{"compound": "Sc₄CGa₂", "space_group": "I4/mmm", "system": "lattice fixed to that of Y₄CGa₂", "method": "r2SCAN", "nearest-neighbor distance averaged over all atoms [Å]": 2.486, "Sc-site bond distance averaged over the first neighbor shell [Å]": 2.360}
{"compound": "C₂H₈Cl₂N₄Te₂Zn", "space_group": "P1̄", "method": "mBJ", "theoretical E_gap [eV]": 3.72}
{"compound": "Ta2Mo5", "space_group": "I4/mmm", "method": "EAM (force field)", "C44 [GPa]": 105.2, "Poisson's ratio (Voigt–Reuss–Hill average)": 0.313, "vL (polycrystal) [km s⁻¹]": 5.553, "isotropic aggregate VS [km s⁻¹]": 2.898, "ΘD (elastic) [K]": 381.6}
{"compound": "MoHf₄Ge₃", "space_group": "I4/mcm", "method": "vdW-DF-cx", "theoretical E_gap [eV]": 0.00}
{"compound": "Sn₄Pd₂Ag", "space_group": "R3̄m", "method": "r2SCAN", "remark": "doubtful", "electronic DOS in a window of about ±0.2 eV centered on the Fermi energy [states/eV per atom]": 0.345}
{"compound": "GaHg₂LiTe₄", "space_group": "I4̄", "method": "r2SCANh", "theoretical direct band gap [eV]": 1.342}
{"compound": "ScIn2Al2N5", "space_group": "R3m", "system": "R3m order with 30% unlike pairs", "method": "PBEsol", "cell volume per atom [A^3/atom]": 13.1}
{"compound": "Zr₃GeP", "space_group": "Cmcm", "method": "r2SCAN", "cell volume per atom [A^3/atom]": 20.1}
{"compound": "MoNbTaS₆", "space_group": "Cm", "method": "r2SCAN+D3(BJ)", "a-axis length [Å]": 12.20, "unit cell dimension b [Å]": 3.357, "unit-cell parameter c [Å]": 9.782, "theoretical density [g/cm^3]": 5.356, "nearest-neighbor distance averaged over all atoms [Å]": 2.410, "lattice angle β of the conventional cell [°]": 119.6}
{"compound": "Pd₄NiCo", "space_group": "Amm2", "method": "PET-OMat-S (machine-learned potential)", "lowest zone-centre optic mode frequency (negative when imaginary) [cm⁻¹]": 50.56}
{"compound": "C₅H₆N₂O₄", "space_group": "P1̄", "method": "r2SCAN+D3(BJ)-ATM", "remark": "doubtful", "me* [mₑ]": 3.02}
{"compound": "quaternary Heusler GaCoFeMn", "system": "under biaxial strain of +0.75% in the (001) plane", "method": "MACE-MPA-0 (machine-learned potential)", "cell volume per atom [A^3/atom]": 11.9}
{"compound": "Ga₅In₃As₇Sb", "space_group": "Pm", "method": "PET-OMat-S (machine-learned potential)", "ΘD (elastic) [K]": 256.0}
{"compound": "ordered FeSi₀.₂₅Ge₀.₇₅", "space_group": "Im3̄m", "method": "TASK", "remark": "doubtful", "electronic DOS in a window of about ±0.2 eV centered on the Fermi energy [states/eV per atom]": 0.252}
{"compound": "KAlHf2O6", "space_group": "Amm2", "method": "PBEsol", "E_f [eV per atom]": -2.93}
{"compound": "silver aluminum oxide", "space_group": "P6₃/mmc", "measured": "AgAlO2 (Pna21): optical gap 2.8 eV (give or take 0.1, at an unstated temperature, by diffuse reflectance, on a powder)", "method": "HSE06", "theoretical E_gap [eV]": 2.91}
{"compound": "V₂TiBaO₈", "space_group": "P3̄m1", "method": "PBEsol", "E_f [eV per atom]": -2.83}
{"compound": "Al₂Li₅Ca₂", "space_group": "P4/mmm", "method": "PET-OMAD-S (machine-learned potential)", "cell volume per atom [A^3/atom]": 22.7}
{"compound": "C4F12O5Sb2", "space_group": "C2/c", "method": "r2SCAN+D3(BJ)", "lowest zone-centre optic mode frequency (negative when imaginary) [cm⁻¹]": 31.60}
{"compound": "Ca₄SbBr₅", "space_group": "C2/m", "method": "HSE06", "cell volume per atom [A^3/atom]": 34.3}
{"compound": "SnPbS₂", "space_group": "Amm2", "system": "under biaxial strain of +1% in the (001) plane", "method": "rVV10", "cell volume per atom [A^3/atom]": 26.2}
{"compound": "RuAg2Cu3", "space_group": "P3m1", "system": "+2.4% biaxial strain in the (0001) plane, other dimensions held", "method": "PBEsol", "remark": "doubtful", "net magnetic moment μ [μ_B/atom]": 0.11}
{"compound": "Fe", "space_group": "Fm-3m", "system": "+1.5% uniaxial strain along [111], other dimensions held", "measured": "unstrained Fe (γ (fcc), Fm-3m): ordered moment 0.7 μB (for Fe, approximate, metastable γ-Fe at low temperature)", "method": "WC", "remark": "doubtful: differences from other cells or methods may come from unequal k-meshes, smearings or other settings", "largest atomic spin magnetic moment [Bohr magnetons]": 0.444}
{"compound": "SnIn₇Ba₂", "space_group": "P4̄m2", "method": "optPBE-vdW", "electronic DOS in a window of about ±0.2 eV centered on the Fermi energy [states/eV per atom]": 0.333}
{"compound": "BiSnNi", "space_group": "R3̄m", "method": "r2SCAN+D3(BJ)", "cell volume per atom [A^3/atom]": 22.7}
{"compound": "W₅NbTa₂", "space_group": "Cmmm", "method": "r2SCAN", "electronic DOS in a window of about ±0.4 eV centered on the Fermi energy [states/eV per atom]": 0.528, "energy relative to the I4/mmm ordering [meV atom⁻¹]": 6.767}
{"compound": "Mn4Fe2Pd2CoNi3", "space_group": "I4mm", "method": "PBEsol", "cell volume per atom [A^3/atom]": 12.3}
{"compound": "SnNi₂Nb", "space_group": "Fm3̄m", "method": "CHGNet 0.3.0 (machine-learned potential)", "C11 [GPa]": 125.3, "C12 [GPa]": 137.8, "C44 [GPa]": 17.76}
{"compound": "Ca2WSeO8", "space_group": "P2/c", "system": "+1.5% uniaxial strain along [100]", "method": "HSE06", "cell volume per atom [A^3/atom]": 13.0}
{"compound": "Cs2InCl5", "space_group": "P4/mmm", "system": "+1% uniaxial strain along [100], other dimensions held", "method": "PET-OMat-S (machine-learned potential)", "strain-induced change in total energy [meV atom⁻¹]": 0.187, "axial stress under uniaxial loading (tensile positive) [GPa]": 0.156}
{"compound": "CoB", "space_group": "P63/mmc", "method": "PBEsol", "E_f [eV per atom]": -0.35}
{"compound": "V₂Se₃SH₂", "space_group": "R3m", "method": "PET-OMAD-S+D3(BJ) (machine-learned potential)", "remark": "doubtful: it relaxed to a cell whose proportions differ from the given one's by over 8%", "E_f [eV per atom]": -0.64}